{"compound": "PtPdRb2O4", "space_group": "Amm2, orthorhombic", "system": "under biaxial strain of +1.2% in the (100) plane", "method": "r²SCAN", "lattice constant a [Å]": 5.974, "lattice constant b [Å]": 4.829, "lattice constant c [Å]": 12.19, "density [g/cm³]": 5.066, "mean distance to the nearest neighbour [Å]": 2.190, "shortest distance from O to its first shell of neighbours [Å]": 1.964}
{"compound": "OsGaO4", "space_group": "P21/c", "method": "r²SCAN", "lattice constant a [Å]": 5.461, "lattice constant b [Å]": 4.512, "lattice constant c [Å]": 5.476, "density [g/cm³]": 8.581, "mean distance to the nearest neighbour [Å]": 1.938, "β of the conventional cell [°]": 111.7}
{"compound": "FePt12In3", "space_group": "P4/mmm", "method": "r²SCAN", "lattice constant a [Å]": 3.988, "lattice constant c [Å]": 15.90, "density [g/cm³]": 18.00, "mean distance to the nearest neighbour [Å]": 2.784}
{"compound": "Ga2Co4FeMn", "space_group": "R3m, rhombohedral", "system": "under biaxial strain of +2.4% in the (11-20) plane", "method": "PBEsol", "lattice constant a [Å]": 4.039, "lattice constant c [Å]": 40.12, "density [g/cm³]": 8.723, "mean distance to the nearest neighbour [Å]": 2.423, "shortest distance from Ga to its first shell of neighbours [Å]": 2.414, "longest distance from Ga to its first shell of neighbours [Å]": 2.953}
{"compound": "In4P2BiSb", "space_group": "Pmm2, orthorhombic", "method": "r²SCAN", "lattice constant a [Å]": 4.425, "lattice constant b [Å]": 8.870, "lattice constant c [Å]": 6.307, "density [g/cm³]": 5.716, "mean distance to the nearest neighbour [Å]": 2.671, "shortest distance from Bi to its first shell of neighbours [Å]": 2.856}
{"compound": "HfWSiGe3", "space_group": "C2, monoclinic", "method": "r²SCAN", "lattice constant a [Å]": 4.933, "lattice constant b [Å]": 8.947, "lattice constant c [Å]": 5.007, "density [g/cm³]": 10.50, "mean distance to the nearest neighbour [Å]": 2.581, "β of the conventional cell [°]": 119.5}
{"compound": "Ba2Fe4P3Sb", "space_group": "Amm2", "method": "PBE", "lattice constant a [Å]": 5.549, "lattice constant b [Å]": 5.535, "lattice constant c [Å]": 12.65}
{"compound": "PtNi5Fe", "space_group": "Imm2, orthorhombic", "method": "PBEsol", "lattice constant a [Å]": 2.557, "lattice constant b [Å]": 3.492, "lattice constant c [Å]": 17.71, "density [g/cm³]": 11.43, "mean distance to the nearest neighbour [Å]": 2.436}
{"compound": "Mo3HfSe2Te6", "space_group": "P3m1, trigonal", "method": "r2SCAN+rVV10", "lattice constant a [Å]": 3.570, "lattice constant c [Å]": 27.79, "density [g/cm³]": 7.526, "mean distance to the nearest neighbour [Å]": 2.699, "shortest distance from Te to its first shell of neighbours [Å]": 2.726, "longest distance from Te to its first shell of neighbours [Å]": 2.869}
{"compound": "Fe5Y3O12 garnet", "method": "r²SCAN", "lattice constant a [Å]": 12.41, "density [g/cm³]": 5.128, "mean distance to the nearest neighbour [Å]": 1.964, "measured": "a = 12.376 Å, density 5.165 g/cm³ (garnet, X-ray density)"}
{"compound": "Cu2MgSiSe4", "space_group": "Pmn21, orthorhombic", "system": "under biaxial strain of +1.5% in the (010) plane", "method": "r²SCAN", "lattice constant a [Å]": 8.068, "lattice constant b [Å]": 6.690, "lattice constant c [Å]": 6.611, "density [g/cm³]": 4.610, "mean distance to the nearest neighbour [Å]": 2.367, "shortest distance from Si to its first shell of neighbours [Å]": 2.294, "measured": "Cu2MgSiSe4 (Pmn21): a = 7.953, b = 6.797, c = 6.507 Å (single crystal, 293 K, single-crystal X-ray diffraction, on the paper's own axes); unstrained Cu2MgSiSe4 (orthorhombic, Pmn21): density 4.676 g/cm³ (single crystal, calculated from X-ray cell)"}
{"compound": "Mn3Fe4Co", "space_group": "P2/m", "system": "at 15 GPa", "method": "PBEsol", "lattice constant a [Å]": 2.348, "lattice constant b [Å]": 3.882, "lattice constant c [Å]": 8.924, "density [g/cm³]": 9.161, "mean distance to the nearest neighbour [Å]": 2.338, "shortest distance from Co to its first shell of neighbours [Å]": 2.348}
{"compound": "AgCN", "space_group": "R3m, rhombohedral", "method": "r2SCAN+D3(BJ)", "lattice constant a [Å]": 5.785, "lattice constant c [Å]": 5.238, "density [g/cm³]": 4.394, "mean distance to the nearest neighbour [Å]": 1.448, "measured": "a = 5.99, c = 5.26 Å (295 K), density 3950 kg/m³ (298 K)"}
{"compound": "ordered In0.5Ga0.25Al0.25N", "space_group": "Amm2, orthorhombic", "system": "-1% strain applied along the [100] axis", "method": "HSE06", "lattice constant a [Å]": 3.280, "lattice constant b [Å]": 6.622, "lattice constant c [Å]": 9.542, "density [g/cm³]": 6.127, "mean distance to the nearest neighbour [Å]": 1.979, "shortest distance from Ga to its first shell of neighbours [Å]": 1.953}
{"compound": "Ga6AuCa", "space_group": "P4/mmm, tetragonal", "system": "under biaxial strain of +1.5% in the (001) plane", "method": "r²SCAN", "lattice constant a [Å]": 4.476, "lattice constant c [Å]": 7.888, "density [g/cm³]": 6.887, "mean distance to the nearest neighbour [Å]": 2.662, "shortest distance from Ca to its first shell of neighbours [Å]": 3.388, "longest distance from Ca to its first shell of neighbours [Å]": 3.390}
{"compound": "RhPd3La4", "space_group": "P-1, triclinic", "system": "under biaxial strain of -2% in the (001) plane", "method": "r²SCAN", "lattice constant a [Å]": 7.309, "lattice constant b [Å]": 7.324, "lattice constant c [Å]": 8.101, "density [g/cm³]": 8.194, "mean distance to the nearest neighbour [Å]": 2.941, "shortest distance from La to its first shell of neighbours [Å]": 2.923}
{"compound": "GeSi6C3", "space_group": "R3m, rhombohedral", "method": "r2SCAN+rVV10", "lattice constant a [Å]": 3.112, "lattice constant c [Å]": 50.61, "density [g/cm³]": 3.252, "mean distance to the nearest neighbour [Å]": 1.985, "shortest distance from Ge to its first shell of neighbours [Å]": 2.149, "longest distance from Ge to its first shell of neighbours [Å]": 2.149}
{"compound": "VCrRbCl6", "space_group": "P-31c, trigonal", "system": "under biaxial strain of +1% in the (0001) plane", "method": "HSE06", "lattice constant a [Å]": 6.381, "lattice constant c [Å]": 14.73, "density [g/cm³]": 2.564, "mean distance to the nearest neighbour [Å]": 2.486, "shortest distance from Cl to its first shell of neighbours [Å]": 2.366, "longest distance from Cl to its first shell of neighbours [Å]": 2.500}
{"compound": "InSH", "space_group": "Pm, monoclinic", "system": "+2% strain applied along the [001] axis", "method": "HSE06+D3", "lattice constant a [Å]": 3.869, "lattice constant b [Å]": 10.44, "lattice constant c [Å]": 3.947, "density [g/cm³]": 3.579, "mean distance to the nearest neighbour [Å]": 1.925, "shortest distance from S to its first shell of neighbours [Å]": 2.514}
{"compound": "PtIrCo4Ti2", "space_group": "P4/mmm, tetragonal", "method": "r²SCAN", "lattice constant a [Å]": 3.683, "lattice constant c [Å]": 7.300, "density [g/cm³]": 12.06, "mean distance to the nearest neighbour [Å]": 2.591}
{"compound": "Ti3IrNi3Si5", "space_group": "R3m", "system": "+2% biaxial strain in the (0001) plane", "method": "r²SCAN", "lattice constant a [Å]": 3.972, "lattice constant c [Å]": 39.65, "density [g/cm³]": 5.997, "mean distance to the nearest neighbour [Å]": 2.390, "shortest distance from Si to its first shell of neighbours [Å]": 2.336, "longest distance from Si to its first shell of neighbours [Å]": 2.970}
{"compound": "HfZnCuLiS4", "space_group": "P222, orthorhombic", "method": "HSE06", "lattice constant a [Å]": 5.409, "lattice constant b [Å]": 5.513, "lattice constant c [Å]": 5.551, "density [g/cm³]": 4.441, "mean distance to the nearest neighbour [Å]": 2.365, "shortest distance from Li to its first shell of neighbours [Å]": 2.401}
{"compound": "BiPOS2", "space_group": "P4/nmm, tetragonal", "system": "1 GPa", "method": "r2SCAN+D3(BJ)", "lattice constant a [Å]": 3.713, "lattice constant c [Å]": 12.88, "density [g/cm³]": 5.987, "mean distance to the nearest neighbour [Å]": 2.267, "shortest distance from S to its first shell of neighbours [Å]": 2.064, "longest distance from S to its first shell of neighbours [Å]": 2.635}
{"compound": "ZnRuLaSr3O8", "space_group": "Amm2, orthorhombic", "system": "under biaxial strain of +1.6% in the (100) plane", "method": "r²SCAN", "lattice constant a [Å]": 5.492, "lattice constant b [Å]": 5.636, "lattice constant c [Å]": 12.79, "density [g/cm³]": 5.838, "mean distance to the nearest neighbour [Å]": 2.131, "shortest distance from O to its first shell of neighbours [Å]": 1.922}
{"compound": "Nd6Ni2In", "space_group": "Immm", "method": "PBE", "lattice constant a [Å]": 9.479, "lattice constant b [Å]": 10.14, "lattice constant c [Å]": 10.53}
{"compound": "CdK2SiTe4", "space_group": "I-42m, tetragonal", "system": "under biaxial strain of +1% in the (110) plane", "method": "HSE06", "lattice constant a [Å]": 8.686, "lattice constant c [Å]": 7.314, "density [g/cm³]": 4.388, "mean distance to the nearest neighbour [Å]": 2.848, "shortest distance from Cd to its first shell of neighbours [Å]": 2.881, "longest distance from Cd to its first shell of neighbours [Å]": 2.884}
{"compound": "PtRb4As2", "space_group": "R-3m, rhombohedral", "system": "3 GPa", "method": "r²SCAN", "lattice constant a [Å]": 5.614, "lattice constant c [Å]": 26.88, "density [g/cm³]": 4.663, "mean distance to the nearest neighbour [Å]": 2.918, "shortest distance from Pt to its first shell of neighbours [Å]": 2.327, "longest distance from Pt to its first shell of neighbours [Å]": 2.327}
{"compound": "AlIn6As6P", "space_group": "R3m, rhombohedral", "system": "under biaxial strain of -3% in the (0001) plane", "method": "HSE06", "lattice constant a [Å]": 4.122, "lattice constant c [Å]": 74.15, "density [g/cm³]": 5.462, "mean distance to the nearest neighbour [Å]": 2.538, "shortest distance from As to its first shell of neighbours [Å]": 2.499, "longest distance from As to its first shell of neighbours [Å]": 2.639}
{"compound": "Sn3In2Pd3", "space_group": "R-3m, rhombohedral", "system": "5 GPa", "method": "r²SCAN", "lattice constant a [Å]": 6.480, "lattice constant c [Å]": 12.85, "density [g/cm³]": 9.652, "mean distance to the nearest neighbour [Å]": 2.843, "shortest distance from In to its first shell of neighbours [Å]": 2.843, "longest distance from In to its first shell of neighbours [Å]": 2.843}
{"compound": "AlGa2As2Sb", "space_group": "P3m1, trigonal", "method": "r²SCAN", "lattice constant a [Å]": 4.116, "lattice constant c [Å]": 20.38, "density [g/cm³]": 4.866, "mean distance to the nearest neighbour [Å]": 2.503}
{"compound": "La2BaO2", "space_group": "I4/mmm, tetragonal", "system": "under biaxial strain of +3% in the (110) plane", "method": "r²SCAN", "lattice constant a [Å]": 4.229, "lattice constant c [Å]": 20.43, "density [g/cm³]": 4.069, "mean distance to the nearest neighbour [Å]": 2.764, "shortest distance from Ba to its first shell of neighbours [Å]": 4.229, "longest distance from Ba to its first shell of neighbours [Å]": 4.229}
{"compound": "Ta3Nb4Fe", "space_group": "P4/mmm", "system": "no spin", "method": "PBEsol", "lattice constant a [Å]": 3.206, "lattice constant c [Å]": 12.91, "density [g/cm³]": 12.14, "mean distance to the nearest neighbour [Å]": 2.761}